SiCl2 in No. 63 by r2SCAN+rVV10 → ρ 1.91 g cm⁻³, ΔE vs. competing phases 86 meV per atom, cohesion energy 3.64 eV per atom
SnMgCaTe3 (01-11) in No. 156 by r2SCAN+rVV10 → surface energy γ 0.45 J/m²
rock-salt ScO by DFT (PBEsol) → volume 10.7 Å³ per atom
ScTaAl2 in I4/mmm, (100) surface by r2SCAN meta-GGA → surface energy γ 1.67 J/m²
hcp Ag in P63/mmc, (0001) surface by r2SCAN meta-GGA → surface energy γ 0.92 J/m² [experiment: Ag (Fm-3m): mean surface energy = 1.14 J/m²]
WTi2O (104) in No. 129 by r2SCAN meta-GGA → surface energy γ 2.31 J/m²
Al6AsP5 in C2 by r2SCAN+rVV10 → volume 20.8 Å³ per atom
TiCu4S4 in No. 215 by HSE06 hybrid DFT → calculated smallest direct band-gap energy Eg,dir 2.64 eV, ρ 4.47 g cm⁻³, ΔE vs. competing phases 10 meV per atom
Sr3As4 in No. 43 by r2SCAN+rVV10 → bulk elastic modulus 43 GPa
NiCo3Mo3TiSi4 in No. 6 by r2SCAN meta-GGA (remark: the magnetic order is undecided) → largest site-resolved magnetic moment 0.18 μ_B, magnetisation μ0M 0.03 T, absolute DOS spin polarization at EF 5 %, ferromagnetic stabilization energy relative to the lowest competing magnetic order 0.0 meV per magnetic atom
CsCaIBr2 in I4/mcm by r2SCAN0 → volume 39.5 Å³ per atom
Li4Sc7Zr10N19 in P-3m1 by r2SCAN meta-GGA → enthalpy of formation -1.86 eV per atom
ScGdRb2O4 in No. 10 by HSE06 hybrid DFT → volume 16.2 Å³ per atom
AcRhSi3 in Cmmm, (001) surface by r2SCAN meta-GGA → surface energy γ 1.10 J/m²
MgSrB2O5 in No. 61 by r2SCAN meta-GGA → net magnetization 0.00 μB per atom
AlAgS2 (010) in No. 33 by RPBE → energy of hydrogen adsorption with the revised Perdew–Burke–Ernzerhof (RPBE) functional 1.01 eV
Al2GaSe3 in No. 15, neutral Se vacancy (V(Se)), selenium-rich environment by r2SCAN+D4 → formation energy 3.55 eV
Hf3Si2N6 in No. 194 by r2SCAN meta-GGA → bulk elastic modulus 271 GPa
Na2Ba4O5 in P-3m1 by r2SCAN+rVV10 → ρ 5.36 g cm⁻³, ΔE vs. competing phases 3 meV per atom, cohesion energy 4.74 eV per atom
CuGaO2 in I-42d by HSE06+D3 → calculated bandgap energy 0.53 eV [experiment: CuGaO2 (delafossite): optical gap = 3.6 eV (direct absorption edge)]
CuP2O6 in No. 13 by r2SCAN+U+rVV10 → volume 11.9 Å³ per atom [experiment: CuP2O6 (C2/c): volume = 11.86 Å³/atom (diffraction)]
InVF3 in Pm-3m, (100) surface, against: Si by r2SCAN+rVV10 (remark: from the mean of two faces 0.7 eV apart) → ionization potential (semilocal DFT) 3.04 eV, electron affinity χ from a semilocal functional 2.21 eV
SnIrTiLi in No. 216 by r2SCAN+rVV10 → ρ 9.92 g cm⁻³, cohesion energy 5.16 eV per atom
Sn3Ga16Zn5SbAs23 (001) in No. 1 by r2SCAN meta-GGA → surface energy γ 0.64 J/m²
MnFe3Ga in P21/m, (11-2) surface by r2SCAN meta-GGA → surface energy γ 1.97 J/m²
CoTiB3 (010) in No. 63, spin-unpolarized by r2SCAN meta-GGA → work function φ 5.01 eV
Hf2TlS4 in No. 13 by r2SCAN meta-GGA → calculated bandgap energy 0.00 eV
Sn7Zn8Cu16AsPTe7Se24 in No. 8 by HSEsol → net magnetization 0.00 μB per atom
Ta32Se5S8 in No. 44 by r2SCAN+rVV10 → calculated bandgap energy 0.00 eV
Cu2Y2O5 in No. 33 by r2SCAN+U → ρ 5.42 g cm⁻³, ΔE vs. competing phases 20 meV per atom
CsPrTeCl2 in Pnma, (101) surface, against: GaAs by band alignment (HSE06, as a correction to r2SCAN+rVV10) (remark: 4f levels left out) → HSE06 CBO vs. GaAs at the lowest-energy facet 1.19 eV, VBO for holes coming from GaAs (HSE06, most stable face) -0.02 eV, HSE06 limiting barrier height for carriers from GaAs -0.02 eV
Be(HCO3)2 in No. 15 by G₀W₀@r2SCAN → calculated electronic energy gap Eg in the G0W0 approximation 10.59 eV